First-principles data

ilmenite-type lithium niobate
functional: DFT-PBE
theoretical bandgap: 4.00 eV
observed: LiNbO3 (R3c): optical gap = 3.9 eV (single crystal)

BiSbSeTe2 (space group R3m), freestanding sheet, 1-layer-thick film
functional: HSE06@PBE
theoretical bandgap: 1.12 eV

C (space group Fd-3m)
functional: B3PW91
theoretical bandgap: 5.89 eV
observed: band gap = 5.47 eV (diamond)

sodium chloride (NaCl), (001)-oriented film, film thickness ~14 Å
functional: DFT-r2SCAN
theoretical bandgap: 5.94 eV

Al2PSb (space group P3m1)
functional: HSEsol
theoretical bandgap: 0.87 eV

Hf4AgZnAlGa5 (space group P-1)
functional: DFT-PBEsol
theoretical bandgap: 0.00 eV

Si2GeN4 (space group P21/m), (010) surface plane, t_film = 7.4 Å
functional: PBE+D3(BJ)
theoretical bandgap: 1.11 eV

Lu2Pd2In, (100)-oriented film, thickness t ≈ 8 Å (ordered-cell indices), Sc substitution at the outermost Lu sites
functional: DFT-PBEsol
theoretical bandgap: 0.00 eV

zinc-blende InP (space group F-43m), (110) surface, 4.2 Å film
functional: HSE06@PBE
theoretical bandgap: 2.38 eV
observed: bulk InP (zincblende, F-43m): band gap = 1.34 eV (300 K, direct)

HfZrSe4 (space group P21/m)
functional: HSE03
theoretical bandgap: 0.59 eV

zinc-blende SiGe
functional: DFT-r2SCAN
theoretical bandgap: 0.77 eV
observed: Si0.5Ge0.5 (alloy, amorphous): optical gap = 1.43 eV (film, hydrogenated a-Si,Ge:H, about 50 at.% Ge, magnetron sputtered, Tauc plot)

Al2O3 (space group P3121)
functional: DFT-r2SCAN
theoretical bandgap: 4.27 eV
observed: Al2O3 (phase not stated): band gap = 8.8 eV